Q: What does DFT-PBEsol give for tetragonal HfCo3Zn2 (P4/mmm)?
A: The calculated band-gap energy is 0.00 eV.

When RuSi (P213) is measured, the band gap is 0.26 eV (electrical transport).
Task: estimate the DFT-PBEsol result for RuSi (Cmcm).
Answer: calculated band-gap energy 0.00 eV

Task: estimate the optPBE-vdW result for monoclinic Rb2BiSbO4 (C2) (under uniaxial strain of +1.5% in the [100] direction).
Answer: calculated band-gap energy 1.99 eV

Task: estimate the HSE12s result for cubic MgCdIn (F-43m).
Answer: calculated band-gap energy 0.00 eV

Task: estimate the DFT-HSE06 result for trigonal CaH2CdO2Cl2 (P3m1).
Answer: calculated band-gap energy 4.75 eV

Q: What does DFT-HSE06 give for tetragonal Sr2Ca2Bi2S (I4/mmm)?
A: The calculated band-gap energy is 1.19 eV.

Q: What does evGW0@PBEsol give for tetragonal TlInCd2F4Cl2 (I4mm)?
A: The calculated band-gap energy is 3.46 eV.

Q: What does DFT-PBEsol give for monoclinic HgCd3SSe3 (Cm) (remark: doubtful: the gap is so narrow that the bands may be crossed or inverted)?
A: The calculated band-gap energy is 0.13 eV.

Task: estimate the TM result for rhombohedral TlScF6 (R-3) (under uniaxial strain of +3.6% in the [0001] direction).
Answer: calculated band-gap energy 3.87 eV

Task: estimate the DFT-r2SCAN result for tetragonal NaAlS2 (I-42d) (at the lattice parameters of AgAlS2).
Answer: calculated band-gap energy 4.30 eV

Q: What does DFT-HSE06 give for orthorhombic InAl2GaP2Bi2 (Amm2)?
A: The calculated band-gap energy is 0.00 eV.

Task: estimate the rSCAN result for cubic ScAgCd2 (Fm-3m) (biaxially strained by -0.8% in the (111) plane).
Answer: calculated band-gap energy 0.00 eV